rhombohedral CsSc$_3$Bi$_2$Te$_2$ (No. 166) / r2SCAN+rVV10 / ΔH$_f$: -1.16 eV atom⁻¹
CsGaH4 (P42/nmc) / r2SCAN / ΔH$_f$: -0.28 eV atom⁻¹
alphaII-VO(PO$_4$) / r2SCAN / ΔH$_f$: -2.43 eV atom⁻¹ [measured: VO(PO4) (phase not stated): formation enthalpy = -1658.5 kJ/mol (298 K)]
monoclinic ordered BaMgSe$_{0.5}$S$_{1.5}$ (No. 8) / r2SCAN+rVV10 / ΔH$_f$: -2.03 eV atom⁻¹
trigonal ZrV$_2$O$_6$Cl$_2$ (No. 164) / r2SCAN / ΔH$_f$: -2.61 eV atom⁻¹
orthorhombic ThZrN$_2$I$_2$ (No. 59) / r2SCAN+rVV10 / ΔH$_f$: -1.84 eV atom⁻¹
Ag3TeI (Pc) / r2SCAN+rVV10 / ΔH$_f$: -0.11 eV atom⁻¹
tetragonal BaAl$_2$O$_4$ (No. 82) / r2SCAN / ΔH$_f$: -3.27 eV atom⁻¹ [measured: BaAl2O4 (P63): formation enthalpy = -2324 kJ/mol (298 K, Kubaschewski's thermochemical tables)]
orthorhombic LiTiNbN$_3$ (No. 44) / r2SCAN / ΔH$_f$: -1.44 eV atom⁻¹
orthorhombic LiSrGe$_2$ (No. 62) / r2SCAN+rVV10 / ΔH$_f$: -0.61 eV atom⁻¹
AlGeP (Imm2) / HSE06 / ΔH$_f$: -0.37 eV atom⁻¹
HfIrTe (F-43m) / rev-vdW-DF2 / ΔH$_f$: -0.44 eV atom⁻¹
orthorhombic InAl$_2$P$_3$ (No. 44) / r2SCAN+rVV10 / ΔH$_f$: -0.60 eV atom⁻¹
tetragonal PbF$_4$ (No. 139) / r2SCAN / ΔH$_f$: -2.04 eV atom⁻¹ [measured: formation enthalpy = -222.3 kcal/mol (single crystal, 298 K)]
Hg2MoO4 (I222) / r2SCAN+D4 / ΔH$_f$: -1.33 eV atom⁻¹
monoclinic In(NH$_3$)$_2$HF$_2$ (No. 12) / HSE06+D3 / ΔH$_f$: -0.87 eV atom⁻¹
hexagonal Rh$_2$Ir$_7$C (No. 187) / r2SCAN / ΔH$_f$: 0.14 eV atom⁻¹
rhombohedral LiMg$_2$Ga$_2$ (No. 166) / PBEsol / ΔH$_f$: -0.11 eV atom⁻¹
CsInGeTe4 (P2) / r2SCAN+rVV10 / ΔH$_f$: -0.46 eV atom⁻¹
Sc5Sn3 (P63/mcm) / r2SCAN / ΔH$_f$: -0.75 eV atom⁻¹
hexagonal ordered InTe$_{0.5}$Se$_{0.5}$ (No. 186) / HSE06 / ΔH$_f$: -0.53 eV atom⁻¹
orthorhombic TbNiCuSi$_6$ (No. 63) / r2SCAN / ΔH$_f$: -0.23 eV atom⁻¹
trigonal Cs$_2$PdC$_2$ (No. 164) / r2SCAN / ΔH$_f$: -0.05 eV atom⁻¹
Na2ZnO2 (P21/c) / r2SCAN / ΔH$_f$: -1.54 eV atom⁻¹ [measured: Na2ZnO2 (phase not stated): formation enthalpy = -188 kcal/mol (298 K)]
hexagonal KNaReH$_9$ (No. 189) / r2SCAN+rVV10 / ΔH$_f$: -0.31 eV atom⁻¹
Chevrel-type NaMo$_6$S$_8$ / PBEsol / ΔH$_f$: -0.85 eV atom⁻¹
CaCdSi2P4 (I-4) / r2SCAN / ΔH$_f$: -0.48 eV atom⁻¹
orthorhombic Li$_2$MgPdO$_3$ (No. 47) / r2SCAN / ΔH$_f$: -1.84 eV atom⁻¹
trigonal MgH$_2$ (No. 164) / r2SCAN / ΔH$_f$: -0.19 eV atom⁻¹ [measured: MgH2 (P42/mnm): formation enthalpy = -74 kJ/mol (298 K)]
tetragonal LiSc$_2$Tc (No. 123) / PBEsol / ΔH$_f$: -0.12 eV atom⁻¹
orthorhombic TaOF$_3$ (No. 63) / r2SCAN+rVV10 / ΔH$_f$: -3.45 eV atom⁻¹
tetragonal MgCuAs (No. 129) / r2SCAN / ΔH$_f$: -0.43 eV atom⁻¹